Calculated properties

With HSE06 hybrid DFT, we obtain for cubic Ni2CuIn (Fm-3m, #225) a computed Eg of 0.0 eV.

Calculations on trigonal Mg3Hg3Se4Te2 (P3m1, #156) (at 1 GPa) with SG4 yield a computed Eg of 0.0 eV.

In the lab, TaS3 (orthorhombic, C2221) shows a band gap of 0.14 eV (Peierls gap 2Δ of the charge-density-wave state). With HSE06+D3(BJ), we obtain for orthorhombic TaS3 (Cmcm, #63) a computed Eg of 0.0 eV.

In the lab, SnO2 (P42/mnm) shows a band gap of 3.6 eV (bulk). With HSE03, we obtain for triclinic SnO2 (P1, #1) a computed Eg of 3.7 eV.

Calculations on orthorhombic ordered Ga0.5Al0.5P0.5As0.5 (Pmm2, #25) with LC-ωPBE yield a computed Eg of 6.1 eV.

Calculations on MgCaSTe (Amm2) (on the lattice of MgCdSTe) with rVV10+SOC yield a computed Eg of 0.9 eV.

With SCAN, we obtain for In4AlSb2As3 (R3m) a computed Eg of 0.0 eV.

With DD-RSH-CAM, we obtain for C6H6Cl6FeO9Ru2 (P-1) (at 1.5 GPa) a computed Eg of 5.7 eV.

With BEEF-vdW, we obtain for Cs2ZnSi (Cmcm) (-3% biaxial strain in the (001) plane, other dimensions held) a computed Eg of 0.7 eV.

With DFT-LDA, we obtain for hexagonal FeNiSi (P6_3/mmc, #194) a computed Eg of 0.0 eV.

With r2SCAN+D3(BJ)-ATM+SOC, we obtain for rhombohedral CIN (R3m, #160) (at 1 GPa) a computed Eg of 4.3 eV.

Calculations on cubic ScAu2Zn (Fm-3m, #225) with DFT (PBEsol) yield a computed Eg of 0.0 eV.

With DFT-LDA, we obtain for Ge2H12B2N2 (P21/c) (at 1 GPa) a computed Eg of 3.5 eV.

Calculations on rhombohedral ReF6 (R-3, #148) with GAM yield a computed Eg of 0.0 eV.

With HSEsol, we obtain for inverse perovskite Sc3InN (at 6 GPa) a computed Eg of 0.0 eV.

Calculations on hexagonal HfO (P-62m, #189) (uniaxial strain ∥ [11-20]: -3%, transverse dimensions constant) with r2SCAN-L yield a computed Eg of 0.1 eV.

With optB88-vdW, we obtain for monoclinic Cs2ZnSnTeSe3 (Cm, #8) a computed Eg of 1.5 eV.

Calculations on rhombohedral ordered Mg0.25Zn0.75S0.25Te0.75 (R3m, #160) with TPSSh yield a computed Eg of 1.5 eV.

With HSE06 hybrid DFT, we obtain for trigonal ordered PtS0.6Se1.2Te0.2 (P3m1, #156) a computed Eg of 0.0 eV.

With DFT-LDA, we obtain for rhombohedral ordered In0.75Al0.25As (R-3m, #166) (using the In3AlP4 cell parameters) a computed Eg of 0.0 eV.

Calculations on ZnCdH4F8 (F222) with EV93 yield a computed Eg of 5.4 eV.

With HSE06 hybrid DFT, we obtain for stannite Cu2HgSnTe4 (uniaxial strain ε = -1.2% along [001]) a computed Eg of 0.4 eV.

Calculations on monoclinic LaPd4Al3 (C2/m, #12) with WC yield a computed Eg of 0.0 eV.

Measurements on ZnY (Pm-3m) find a band gap of 0 eV (a metal, no gap). With DFT-LDA, we obtain for B2 ZnY a computed Eg of 0.0 eV.

Calculations on orthorhombic VFeNi4 (Cmmm, #65) (using the VFePd4 cell parameters) with PBEsol+DMFT yield a computed Eg of 0.0 eV.

With r2SCAN meta-GGA, we obtain for monoclinic ordered Ga0.375Al0.625As (Cm, #8) (uniaxial strain ε = +1.5% along [001]) a computed Eg of 1.4 eV.

When YRu3B2 (P6/mmm) is measured, the band gap is 0 eV (a metal, no gap). With BEEF-vdW, we obtain for YRu3B2 (P6/mmm) a computed Eg of 0.0 eV.

With HSE06 hybrid DFT, we obtain for rhombohedral ordered ZnSe0.8Te0.2 (R3m, #160) a computed Eg of 1.5 eV.

Calculations on hexagonal GeC (P6_3/mmc, #194) (uniaxial strain ε = -1.2% along [0001]) with rev-vdW-DF2 yield a computed Eg of 0.2 eV.

Calculations on monoclinic ordered Mg0.5Cd0.25Zn0.25Te (Cm, #8) (uniaxial strain ε = -1% along [001]) with GLLB-SC yield a computed Eg of 2.5 eV.

With HSE06 hybrid DFT, we obtain for PbSn4S5 (C2/m) (on the lattice of PbSn4Se5) a computed Eg of 0.4 eV.

Calculations on Li2BaSiO4 (I-42m) (-2% biaxial strain in the (100) plane) with HSE06 hybrid DFT yield a computed Eg of 6.5 eV.